Calculated properties

| formula | space group | functional | remark | formation energy from the elements [eV/atom] | lab value |
|---|---|---|---|---|---|
| CuZn | R-3m | PET-OMAD-S (machine-learned potential) | - | -0.08 | CuZn (Pm-3m): formation enthalpy = -24.1 kJ/mol (ordered) |
| Ag5CuSn2 | Pmm2 | PBE | doubtful: it includes the strain energy of another functional's geometry | 0.03 | - |
| LiCO2 | P21/c | SevenNet-0 (machine-learned potential) | - | -1.66 | formation enthalpy = -1375 kJ/mol for Li2C2O4 (powder, 298.15 K, solution calorimetry) |
| CdSc2O4 | Fd-3m | RPBE | - | -2.70 | - |
| WSnTe4 | Pmn21 | r2SCAN+rVV10 | doubtful: it includes the strain energy of another functional's geometry | 0.00 | - |
| t-HfO2 | - | r²SCAN | doubtful | -3.75 | HfO2 (monoclinic, P21/c): formation enthalpy = -1117.6 kJ/mol (298 K, combustion calorimetry) |
| NaAsSSe | R3m | PBE | - | -0.52 | - |
| HfSSe | P2/m | optB88-vdW | - | -1.69 | - |
| PtCuAl | Imm2 | PBEsol | doubtful: it includes the strain energy of another functional's geometry | -0.59 | - |
| Ga7P4As2Sb | Cm | PBE | doubtful: it includes the strain energy of another functional's geometry | -0.32 | - |
| ordered Mg0.2Hg0.2Zn0.6S | R3m | LDA | - | -0.88 | - |
| K3RbSeS4 | R3m | PBE | - | -0.69 | - |
| Ni2PdSn | F-43m | WC | - | -0.15 | - |
| MgHgS2 | R3m | PBEsol | - | -0.79 | - |
| Tl2CS | R-3m | PBEsol | - | 0.91 | - |
| Co6FeNi7 | P4/mmm | PBE | - | 0.12 | - |
| NbBr4 | C2/m | r2SCAN+D3(BJ) | - | -1.28 | - |
| Sn2Si4C5Ge | Pm | PET-OMat-S (machine-learned potential) | - | 0.28 | - |
| ZnSe | P4/nmm | LDA | - | -0.48 | ZnSe (F-43m): formation enthalpy = -163 kJ/mol (298 K) |
| alpha-NaS | - | PET-OMat-S (machine-learned potential) | - | -0.84 | formation enthalpy = -94.9 kcal/mol for Na2S2 (298 K) |
| CsLaNi4As4 | C2/m | LDA | - | -0.49 | - |
| ScHfFe4 | F-43m | rev-vdW-DF2 | doubtful: it includes the strain energy of another functional's geometry | -0.34 | - |
| KZnAs | P63mc | TPSS | doubtful: it includes the strain energy of another functional's geometry | -0.36 | - |
| ordered GaAs0.5Sb0.5 | P3m1 | PBEsol | - | -0.17 | - |